DFT results

r²SCAN gives MoPd₇ (I4/mmm) a N(E) within ~0.2 eV of E_F of 0.846 states/eV per atom. r²SCAN gives the point defect Pb_Sn (site 1 of 2) in LaRh₄Sn₆ (I-42m) (1 of 18 replaced) a ΔE_sub of 0.6 eV. HSE06 gives Ba₂TiRuO₆ (I4/mmm) a maximum atom-resolved spin moment of 1.478 Bohr magnetons. r2SCAN+D3(BJ) gives the point defect Ta_Hf (site 2 of 4) in Hf₉TiIn₂ (P4/mmm) (1 of 18 replaced) a N(E) within ~0.4 eV of E_F of 0.983 states/eV per atom. optPBE-vdW gives the point defect Ag_Cu in K₂CuP (Cmcm) (1 of 8 replaced) a calculated largest spacing between adjacent energy levels near the Fermi level of 1.197 eV and a calculated electronic gap between occupied and empty levels of 1.197 eV. LDA gives RbSrSb (100) (P4/nmm) (thickness t = 5.6 Å) (remark: doubtful: it includes the strain energy of another functional's geometry) a surface energy σ of 0.3 J/m2. r2SCAN+D3(BJ)+SOC gives Pd₆Cu₂Ge (10-10) (P-62m) (thickness t = 6.3 Å) (remark: doubtful: it includes the strain energy of another functional's geometry) a surface energy σ of 2.0 J/m2. HSE06 predicts that CoPdNi₄ (11-20) (P3m1) (thickness t = 5.1 Å) (remark: doubtful: the run may have ended in a false, metastable or unconverged electronic or spin state) has a N(E) within ~0.2 eV of E_F of 0.292 states/eV per atom, a spin polarisation near the Fermi level of -27.30 % and a maximum atom-resolved spin moment of 2.247 Bohr magnetons. PBEsol predicts that BaVSn₂F₈ (010) (P-1) (thickness t = 11.0 Å) has a net magnetic moment μ of 0.2 Bohr magnetons per atom. HSE06 predicts that the (10-10) surface of Pd6SnTe2 (P-62m) (12.9 Å film) (remark: doubtful: it includes the strain energy of another functional's geometry) has a surface energy σ of 0.6 J/m2. SevenNet-l3i5+D3(BJ) (machine-learned potential) predicts that Pb₂ScBiO₆ (R-3) has a ΔH_f of -1.7 eV atom⁻¹. HSE06 gives YScAuAg (110) (F-43m) (thickness t = 9.8 Å) a N(E) within ~0.2 eV of E_F of 0.684 states/eV per atom. LDA predicts that Sc₅SiSe₂S₂ (C2/m) has a mean atomic volume of 18 Å³ per atom. mTASK predicts that SrAuSbTe₃ (010) (P2₁/m) (thickness t = 6.6 Å) has an EA of 3.1 eV. HSE06 gives the point defect Cu_Zn (next to 4 Ca and 4 Sr) in SrCa₃Zn₂ (P4mm) (1 of 8 replaced) a ΔE_sub of 0.5 eV. r²SCAN predicts that Fe₄ZnGa (100) (C2/m) (thickness t = 14.0 Å) has a surface energy σ of 2.3 J/m2. PET-OMat-S (machine-learned potential) predicts that the point defect Bi_Mn in L12 MnPt₃ (Pm-3m) (1 of 8 replaced) has a ΔE_sub of 1.5 eV. r²SCAN predicts that the (100) face of AgF₃ (silver(III) fluoride) (Pnma) (thickness t = 8.6 Å) (remark: doubtful: it includes the strain energy of another functional's geometry) has a surface energy σ of 0.4 J/m2. r²SCAN gives the point defect Ir_Cu in low-temperature orthorhombic lanthanum copper oxide (1 of 4 replaced) an a-axis length of 5.405 angstrom, a length of lattice vector b of 12.88 angstrom, a c-axis length of 5.656 angstrom, a mean distance between the dopant and its 4 nearest neighbours of 2.040 angstrom and a lattice volume change on a per-atom basis of 3.335 %. LDA gives the (10-10) surface of Sc6RuGa2 (P-62m) (6.6 Å film) a work function φ of 3.0 eV. SevenNet-l3i5 (machine-learned potential) gives Sr₂ZnReO₆ (I4/m) a mean atomic volume of 13 Å³ per atom. In experiments on it, the volume is 12.46 Å³/atom (diffraction). rev-vdW-DF2 predicts that a (100) film of MgHf₂Ni₂ (around 7 Å in thickness, indices relative to the ordered structure's axes) has a work function φ of 4.2 eV. r2SCAN+rVV10 gives YNi₄GaAl₂ (10-10) (R-3m) (thickness t = 5.8 Å) a work function φ of 4.1 eV. r²SCAN gives Sr₄Ag (110) (Fdd2) (thickness t = 10.4 Å) a work function φ of 2.6 eV.